Q: What does r2SCAN give for Au4Ga3Pb3 (space group P3m1)?
A: The electronic DOS in a window of about ±0.2 eV centered on the Fermi energy is 0.331 states/eV per atom.

Q: What does rVV10 give for C17H10N5O8Se4 (space group P-1)?
A: The atomic volume is 12.0 A^3/atom.

Q: What does HISS give for C6H12N2O8 (space group P-1) (remark: doubtful)?
A: The direction-averaged hole mass mh (harmonic mean) is 3.960 mₑ.

Q: What does MN12-L give for CuGaSeTe (space group R3m)?
A: The electronic DOS in a window of about ±0.2 eV centered on the Fermi energy is 0.262 states/eV per atom.

Q: What does PET-OMat-S (machine-learned potential) give for titanium monoxide (space group P-62m) (+0.75% biaxial strain parallel to (0001))?
A: The atomic volume is 10.6 A^3/atom.
In the lab, unstrained TiO (Fm-3m) shows a volume of 9.11 Å³/atom (diffraction).

Q: What does PET-MAD-S 1.6 (machine-learned potential) give for AgAlGeS4 (space group P1)?
A: The heat of formation is -0.62 eV/atom.

Q: What does HSE06 give for AgAl3NiPtZr3 (space group P-6)?
A: The wavenumber of the lowest-lying optical phonon at the Brillouin zone centre (negative if imaginary) is 99.20 cm^-1.

Q: What does mTASK give for TiSHCl (space group R3m) (on the lattice of ZrSHCl)?
A: The theoretical Eg^dir is 1.692 eV.

Task: estimate the PET-OMat-S (machine-learned potential) result for CCr2N (space group Pmma).
Answer: E − E(P-6m2 ordering) 2.386 meV/atom

Task: estimate the WC result for selenium trioxide (space group P6_322).
Answer: atomic volume 9.4 A^3/atom
When SeO3 (P-421c) is measured, the volume is 15.32 Å³/atom (diffraction).

Q: What does HSE06 give for Cu2HgS2Se2Sn (space group Fmm2) (+0.8% biaxial strain parallel to (001))?
A: The theoretical Eg^dir is 0.558 eV.

Task: estimate the PET-MAD-S 1.6 (machine-learned potential) result for Mo3NbTaTi (space group P2_1/m).
Answer: atomic volume 16.6 A^3/atom

Task: estimate the r2SCAN result for I4KLa (space group P4/mmm).
Answer: heat of formation -1.83 eV/atom

Q: What does PBEsol give for Ba2Hf13O22 (space group Cmce) (lattice fixed to that of Ba2Ti13O22)?
A: The electronic DOS in a window of about ±0.4 eV centered on the Fermi energy is 0.233 states/eV per atom.

Task: estimate the r2SCAN result for Mo2Ni2W (space group I4mm) (uniaxially strained by -1.6% along [001]).
Answer: cell parameter a 3.142 Å, c 13.71 Å, density ρ 12.10 g/cc, mean nearest-neighbour (NN) spacing 2.529 Å, d_min(Ni–first shell) 2.482 Å and distance from Ni to its farthest first-shell neighbor 3.142 Å

Task: estimate the r2SCAN result for C5Ca4FeNi2 (space group C2/m) (-1.5% biaxial strain parallel to (001)) (remark: not the ground state).
Answer: total magnetic moment per atom 0.17 μ_B/atom